| formula | symmetry | case | method | remark | result | experimental value |
|---|---|---|---|---|---|---|
| CdSnS2 | R3m, #160 | - | PBEsol | - | density 4.337 g/cm³; mean distance to the nearest neighbour 2.573 Å; lattice constant a 4.077 Å; lattice constant c 23.56 Å; mean distance from the Sn site to its 4 nearest neighbours 2.804 Å | - |
| La3PbTe4 | Pm-3m, #221 | - | PBEsol | - | density 7.103 g/cm³; mean distance to the nearest neighbour 3.212 Å; lattice constant a 6.425 Å; mean distance from La to its 6 nearest neighbours 3.212 Å; mean distance from Pb to its 6 nearest neighbours 3.212 Å | - |
| BaSn2Sb2 | P-3m1, #164 | - | PBEsol | - | density 6.043 g/cm³; mean distance to the nearest neighbour 3.049 Å; lattice constant a 5.364 Å; lattice constant c 6.817 Å; mean distance from the Sn site to its 4 nearest neighbours 3.066 Å | - |
| CdAg | Pm-3m, #221 | - | PBEsol | - | density 10.12 g/cm³; mean distance to the nearest neighbour 2.864 Å; lattice constant a 3.307 Å; mean distance from the Cd site to its 8 nearest neighbours 2.864 Å | a = 3.32 Å (CsCl type) |
| zinc-blende HgSe | F-43m | - | PBEsol | doubtful | density 7.999 g/cm³ | density = 8.3 g/cm³ (tiemannite) |
| TlMgBi | P4/nmm, #129 | - | r²SCAN | - | density 7.772 g/cm³; mean distance to the nearest neighbour 3.118 Å; lattice constant a 4.923 Å; lattice constant c 7.717 Å; mean distance from the Tl site to its 9 nearest neighbours 3.583 Å | - |
| NaAg3Cl4 | Pm-3m, #221 | - | PBEsol | - | density 4.961 g/cm³; mean distance to the nearest neighbour 2.734 Å; lattice constant a 5.468 Å; mean distance from Ag to its 6 nearest neighbours 2.734 Å; mean distance from Na to its 6 nearest neighbours 2.734 Å | - |
| CoCuGa2 | Fm-3m, #225 | - | PBEsol | - | density 8.922 g/cm³; mean distance to the nearest neighbour 2.511 Å; lattice constant a 5.799 Å; mean distance from the Ga site to its 8 nearest neighbours 2.511 Å | - |
| vacancy-ordered double perovskite Cs2SnCl6 | - | +1% biaxial strain parallel to (001) | r²SCAN | - | density 3.433 g/cm³; mean distance to the nearest neighbour 2.732 Å; shortest distance from Cs to its first shell of neighbours 3.703 Å; longest distance from Cs to its first shell of neighbours 3.737 Å; strain normal to the (001) plane -0.939 % | - |
| Lu2Si2O7 | C2/m | - | PBEsol | - | density 6.226 g/cm³; mean distance to the nearest neighbour 1.739 Å; lattice constant a 6.746 Å; lattice constant b 8.836 Å; lattice constant c 4.741 Å; β of the conventional cell 102.0 ° | density = 6.23 g/cm³ (thortveitite type, monoclinic), a = 6.762, b = 8.835, c = 4.711 Å (293 K, X-ray diffraction, on the paper's own axes) |
| HfTi2B6 | R-3m | - | PBEsol | - | density 7.041 g/cm³; mean distance to the nearest neighbour 1.973 Å; lattice constant a 5.297 Å; lattice constant c 9.875 Å; mean distance from Ti to its 12 nearest neighbours 2.411 Å; mean distance from Hf to its 12 nearest neighbours 2.418 Å | - |
| C15 CaPt2 | Fd-3m, #227 | - | PBEsol | - | density 13.00 g/cm³; mean distance to the nearest neighbour 2.843 Å; lattice constant a 7.603 Å; mean distance from the Pt site to its 6 nearest neighbours 2.688 Å | a = 7.629 Å (powder) |